Within optPBE-vdW, Al$_{2}$GaBSb$_{4}$ (space group Pm) is found to have a polycrystalline shear wave velocity of 2.674 km s⁻¹ and a Θ$_{D}$ (elastic) of 293.3 K.
Ti$_{3}$HfSi$_{2}$C$_{6}$ (space group P3m1) ((0001) plane strained biaxially by +1.5%) was studied in DFT-HSE06, where its computed bandgap equals 1.57 eV.
Within DFT-r2SCAN, AlGeP (space group R3m) is found to have a reciprocal of the direction-averaged inverse hole effective mass of 0.191 m_e.
Zr2SiAsTe2 (space group P-4m2) (+2.25% biaxial strain in the (001) plane) was studied in r²SCAN+D3(BJ) (remark: without LO-TO splitting), where its ω$_{max}$(Γ) equals 342 1/cm.
Within DFT-PBEsol, Sn$_{2}$Cd$_{2}$Sr (space group I4/mmm) is found to have a ρλ along the c-axis of 13.52 10⁻¹⁶ Ω m².
MoV2B6 (space group P6/mmm) was studied in DFT (LDA), where its electronic density of states near the Fermi level (within about 0.2 eV) equals 0.424 states/eV per atom.
Within DFT-PBEsol, Zn$_{4}$SSe$_{2}$Te (space group Pmm2) (+1.2% shear deformation between [100] and [010]) is found to have a lowest optical-branch frequency at the BZ center (negative for an imaginary mode) of 50.18 1/cm.
In the lab, CdS (F-43m) shows a highest zone-centre phonon of 246 cm⁻¹ (film, 4.1 nm, 100 K, in situ resonant Raman). CdS (space group R3m) (+2.25% (0001) biaxial strain, out-of-plane dimension fixed) was studied in DFT-PBEsol (remark: without LO-TO splitting), where its ω$_{max}$(Γ) equals 278 1/cm.
AlCaAs (space group I4/mmm) was studied in DFT-PBEsol, where its crystallographic density D$_{x}$ equals 3.767 g/cm^3, its average nearest-neighbour interatomic distance equals 2.865 angstrom, its a equals 4.151 angstrom, its lattice parameter c equals 14.53 angstrom and its average Al-site bond length (8 nearest neighbors) equals 2.872 angstrom.
Within MS1, Ca2ScO3 (space group Immm) is found to have a V/N of 13.0 Å³ per atom.
BiCu$_{2}$CsCl$_{6}$ (space group R$\bar{3}$) (under uniaxial strain of -2% in the [0001] direction) was studied in DFT-r2SCAN (remark: without LO-TO splitting), where its ω$_{max}$(Γ) equals 273 1/cm.
Within vdW-DF2, MoTa$_{5}$ (space group P4/mmm) is found to have an electronic density of states near the Fermi level (within about 0.2 eV) of 1.285 states/eV per atom.
Within DFT-HSE06, WAlLuO$_{6}$ (space group P312) is found to have a computed bandgap of 4.48 eV.
MgAgAs-type PtTiGe (under uniaxial strain of +2% in the [001] direction) was studied in DFT (LDA), where its lowest optical-branch frequency at the BZ center (negative for an imaginary mode) equals 198.2 1/cm.
Within MACE-MPA-0 (machine-learned potential), AlGa$_{2}$P$_{3}$ (space group P3m1) (at the lattice parameters of Ga$_{2}$AlAs$_{3}$) is found to have a lowest optical-branch frequency at the BZ center (negative for an imaginary mode) of 51.11 1/cm.
SnZrBa$_{2}$O$_{6}$ (space group Fm$\bar{3}$m) was studied in DFT-r2SCAN, where its a equals 8.331 angstrom, its crystallographic density D$_{x}$ equals 6.668 g/cm^3, its average nearest-neighbour interatomic distance equals 2.248 angstrom, its shortest Sn–neighbor distance in the first coordination shell equals 2.071 angstrom and its maximum first-shell bond length around tin equals 2.071 angstrom.
Zr$_{3}$La (space group P4/mmm) was studied in DFT-HSE06 (remark: without LO-TO splitting), where its ω$_{max}$(Γ) equals 188 1/cm.
Within DFT-r2SCAN, AuSrAs (space group P$\bar{6}$m2) is found to have a V/N of 25.0 Å³ per atom.
HgK$_{2}$Br$_{4}$ (space group C2/m) was studied in DFT-r2SCAN, where its crystallographic density D$_{x}$ equals 4.155 g/cm^3, its average nearest-neighbour interatomic distance equals 2.907 angstrom, its a equals 14.90 angstrom, its length of lattice vector b equals 4.416 angstrom, its lattice parameter c equals 8.443 angstrom and its interaxial angle β in the conventional cell equals 120.6 deg.
PbB$_{2}$ZrO$_{6}$ (space group R$\bar{3}$) was studied in DFT-PBEsol, where its elastic constant C$_{33}$ equals 106.7 GPa, its elastic constant C$_{44}$ equals 35.35 GPa, its ν (Hill average) equals 0.321, its polycrystalline longitudinal sound velocity equals 5.535 km s⁻¹, its polycrystalline shear wave velocity equals 2.840 km s⁻¹ and its Θ$_{D}$ (elastic) equals 410.4 K.
Within DFT-HSE06, ZnPtCoTa (space group I$\bar{4}$m2) is found to have an E$_{f}$ of -0.36 eV atom⁻¹.
Within DFT-HSE06, Mo$_{5}$Ta$_{3}$ (space group Im$\bar{3}$m) (remark: doubtful: it includes the strain energy of another functional's geometry) is found to have an E$_{f}$ of -0.17 eV atom⁻¹.
Within optB88-vdW, Sn$_{2}$Ca$_{2}$SbP (space group P4mm) is found to have an electronic density of states near the Fermi level (within about 0.2 eV) of 0.250 states/eV per atom.
Within DFT-HSE06, FeAuF6 (space group R-3) is found to have a computed bandgap of 2.57 eV.